Simulation summary

tetragonal B3AlP4 (P-4m2, no. 115) / GGA-PBEsol / Debye characteristic temperature from elastic data: 843.0 K
monoclinic TaSi3C2Ge2 (Cm, no. 8) / GFN1-xTB (tight binding) / electronic density of states near the Fermi level (within about 0.2 eV): 0.224 states/eV per atom
L10 CuNi (P4/mmm), +3% uniaxial strain along [100] / GGA-PBEsol / lowest optical phonon frequency at Γ (imaginary shown as negative): 206.8 cm^-1
InAl3N4 (P3m1) / GW (G0W0@PBE) / theoretical electronic band gap: 2.59 eV
trigonal ZnGeN2 (P3m1, no. 156) / r²SCAN (remark: doubtful: it includes the strain energy of another functional's geometry) / energy relative to the Pna21 phase: 209.8 meV per atom
monoclinic RuCoNiGe6 (C2/c, no. 15) / LAK (remark: doubtful: it includes the strain energy of another functional's geometry) / E − E(Imm2 ordering): 0.171 meV per atom
monoclinic Hg2ZnTe3 (C2, no. 5) / PW91 (remark: doubtful: the gap is so narrow that the bands may be inverted) / electron effective mass m*: 0.23 m0
tetragonal LaYCuS4 (I4mm, no. 107), at p = 10 GPa / GGA-PBEsol / V/N: 18.0 A^3/atom
AuCu3-type YIn3 / PW91 / V/N: 25.2 A^3/atom [experiment: volume = 24.33 Å³/atom (diffraction)]
orthorhombic TiVO4 (Pmn2_1, no. 31) / HSE06 / highest spin magnetic moment among all atomic sites: 0.773 μB
wurtzite AlSb / GGA-PBEsol / V/N: 29.1 A^3/atom [experiment: AlSb (F-43m): volume = 28.86 Å³/atom (diffraction)]
rhombohedral InGa3O6 (R3, no. 146), biaxially strained by -1.5% in the (0001) plane / WC (remark: doubtful) / harmonic mean of the directional hole effective masses: 1.357 m0
AgCuAl4 (P4/mmm) / GGA-PBE / enthalpy of formation: 0.07 eV per atom
orthorhombic LiTaO3 (Cmcm, no. 63), biaxially strained by -3% in the (100) plane / PET-OMAD-S (machine-learned potential) / lowest optical phonon frequency at Γ (imaginary shown as negative): 72.39 cm^-1
fluorite-type PtAl2, +2% biaxial strain parallel to (001), zero out-of-plane strain / MEAM (force field) / ΔE vs. the undeformed cell: 9.762 meV per atom / avg. in-plane stress (+ = tension): 4.245 GPa
orthorhombic HfNiSi2 (Pmma, no. 51), at p = 3 GPa / PET-MAD-S 1.6 (machine-learned potential) / V/N: 14.4 A^3/atom
WPb2 (P6222), on the lattice of WSn2 / HSE06 / theoretical electronic band gap: 0.00 eV
monoclinic CdNiSi2O6 (C2/c, no. 15) / r²SCAN / electron effective mass m*: 0.42 m0
monoclinic Li3Fe4SbO8 (C2/m, no. 12) / PBE+U / highest spin magnetic moment among all atomic sites: 3.720 μB
R8 Ge, biaxially strained by +1.6% in the (0001) plane / GFN1-xTB (tight binding) / V/N: 22.9 A^3/atom [experiment: unstrained Ge (Fd-3m): volume = 22.64 Å³/atom (298 K, diffraction)]
tetragonal Cd5Se4Te (I-4m2, no. 119) / GGA-PBE / electron effective mass m*: 0.05 m0
cubic BaSrTiNbO6 (F-43m, no. 216) / r²SCAN / enthalpy of formation: -3.33 eV per atom
monoclinic GaAl3Sb4 (Cm, no. 8) / GGA-PBEsol / lowest optical phonon frequency at Γ (imaginary shown as negative): 44.88 cm^-1
orthorhombic MgSnSeTe (Ima2, no. 46) / HSE06@PBE / theoretical electronic band gap: 0.63 eV
Ti5Al2C3 MAX phase, -0.5% strain applied along the [0001] axis / GGA-PBE / theoretical electronic band gap: 0.00 eV
RbZn2BO3Br2 (R32) / PBEsol+D3 (remark: doubtful: it includes the strain energy of another functional's geometry) / enthalpy of formation: -1.82 eV per atom
rhombohedral Au5Ag2 (R-3m, no. 166), biaxially strained by +0.75% in the (0001) plane / GGA-PBE / lattice strain Δd/d0 of the (0001) planes: -0.788 %
tetragonal SnPbGe2 (P-4m2, no. 115) / LAK / electronic density of states near the Fermi level (within about 0.2 eV): 0.085 states/eV per atom
orthorhombic MgSiSb2O8 (Amm2, no. 38) / HSE06@PBE / theoretical electronic band gap: 2.79 eV
trigonal InGa3S4 (P3m1, no. 156) / LDA / electron effective mass m*: 0.16 m0
CsLaCl4 (R-3m) / SevenNet-l3i5 (machine-learned potential) / V/N: 34.9 A^3/atom
trigonal Mg2ZnO3 (P-3m1, no. 164), -2.4% biaxial strain parallel to (0001), zero out-of-plane strain / r²SCAN / ΔE vs. the undeformed cell: 16.63 meV per atom / avg. in-plane stress (+ = tension): -11.88 GPa